First-principles data

1. AlO4Ta in Pc: DFT (LDA) (remark: without LO-TO splitting) ω_max(Γ) 872 1/cm
2. Au5Sn in R32: DFT-PBE density of states within about 0.2 eV of the Fermi energy 0.289 states/eV per atom
3. Co2MoAl in Fm-3m: PET-OMat-S (machine-learned potential) mean atomic volume 12.7 Å³/atom
4. NaKGeF6 in F-43m: GW (G0W0@PBEsol) theoretical bandgap energy 10.75 eV
5. AlGa2P3 in P3m1: DFT-PBEsol unit-cell parameter a 3.853 Å, c-axis length 9.438 Å, density 3.548 g/cm^3, mean nearest-neighbor separation 2.357 Å
6. CNY2 in R-3m: RPBE mean atomic volume 15.9 Å³/atom
7. coesite (SiO2) in C2/c, +0.75% biaxial strain in the (001) plane: DFT-r2SCAN mean atomic volume 11.6 Å³/atom [expt.: unstrained SiO2 (C2/c): volume = 11.38 Å³/atom (diffraction)]
8. HfN3TiZr in P-6m2: PET-OMAD-S (machine-learned potential) min. optical phonon freq. at Γ (imag. as negative) 63.56 1/cm
9. YCuOS in Pmm2, +2.4% biaxial strain in the (001) plane: MACE-MPA-0 (machine-learned potential) min. optical phonon freq. at Γ (imag. as negative) 91.01 1/cm
10. Ho2O2S in P-3m1: DFT-PBEsol mean atomic volume 15.9 Å³/atom
11. InSbSeTe2, sheet, +1.5% biaxial strain in its plane: DFT-PBE (remark: doubtful) electron affinity χ 5.05 eV
12. alpha-cristobalite-like CO2: DFT-PBEsol theoretical minimum vertical band gap 6.641 eV
13. K2MoO6Zr in P4/mmm: DFT-PBE density of states within about 0.2 eV of the Fermi energy 0.108 states/eV per atom
14. CNZr3 in R-3, uniaxial [0001] strain of +1.6%, laterally clamped: r²SCAN+SOC density of states within about 0.2 eV of the Fermi energy 0.683 states/eV per atom
15. Ag2Mn3O8Zn in R-3m: PBE+U maximum atom-resolved spin moment 3.410 μB
16. ScAlN2 in P4/mmm: DFT-PBEsol ΔHf -1.54 eV per atom
17. BaO6SrTi2 in R3m, under biaxial strain of +1% in the (0001) plane: DFT-PBEsol mean atomic volume 12.5 Å³/atom
18. Cu4F7Fe in F-43m: PBE+U maximum atom-resolved spin moment 4.300 μB
19. C5Si4Sn in R3m, (0001) biaxial strain, ε∥ = +1%, ε⊥ = 0: DFT-PBE theoretical minimum vertical band gap 2.680 eV
20. S in P3221: r²SCAN+D3(BJ) harmonic average of the effective mass of holes over crystal directions 0.843 mₑ
21. InGaAl2O6 in R3, R3 order with 75% unlike pairs: MS2 (remark: doubtful: it includes the strain energy of another functional's geometry) ΔE relative to the R3 ordered structure (25% unlike pairs) 16.87 meV per atom
22. cubic BiLi3, uniaxial strain ∥ [111]: -0.75%: PET-OMat-S (machine-learned potential) energy relative to the unstrained structure 0.255 meV per atom, uniaxial stress σ (positive in tension) -0.591 GPa
23. cubic O3PbTi in Pm-3m: BLYP theoretical bandgap energy 1.75 eV
24. CsCl-type InPd, uniaxial strain ∥ [110]: -3%: DFT (LDA) density of states within about 0.2 eV of the Fermi energy 0.353 states/eV per atom, mean Fermi speed 10.20 10⁵ m/s
25. FeLa2O6V in P4/mmm: DFT-PBEsol density 7.111 g/cm^3, mean nearest-neighbor separation 2.058 Å, unit-cell parameter a 3.802 Å, c-axis length 7.762 Å, mean bond length between the Fe site and its 6 nearest neighbours 1.916 Å
26. BiLi2NbS6 in R-3: DFT-PBE (remark: doubtful: it includes the strain energy of another functional's geometry) ΔHf -0.56 eV per atom
27. AlB3N4 in Imm2, at 0.5 GPa: PBE+D3(BJ) (remark: doubtful) CBM effective mass 0.92 mₑ
28. Ba2O6PbZr in P4/mmm: DFT-PBE min. optical phonon freq. at Γ (imag. as negative) 69.71 1/cm
29. CdMg3O4 in Pm-3m, under 1.5 GPa: DFT-PBEsol mean atomic volume 10.5 Å³/atom
30. orthorhombic GePd: DFT-r2SCAN unit-cell parameter a 5.753 Å, cell length b 3.578 Å, c-axis length 6.276 Å, density 9.205 g/cm^3, mean nearest-neighbor separation 2.493 Å [expt.: a = 5.8, b = 3.5 Å (powder, X-ray diffraction, on the paper's own axes)]
31. PdRuCo8 in P2/m, -2% biaxial strain in the (010) plane: DFT-PBEsol density of states within about 0.2 eV of the Fermi energy 1.281 states/eV per atom, spin polarization ratio near the Fermi energy -33.69 %, maximum atom-resolved spin moment 1.733 μB, energy relative to the unstrained structure 12.63 meV per atom, direction-averaged in-plane stress σip (positive for tension) -9.035 GPa
32. BSeW4 in I-4m2, using the W4BS cell parameters: DFT-PBEsol theoretical bandgap energy 0.00 eV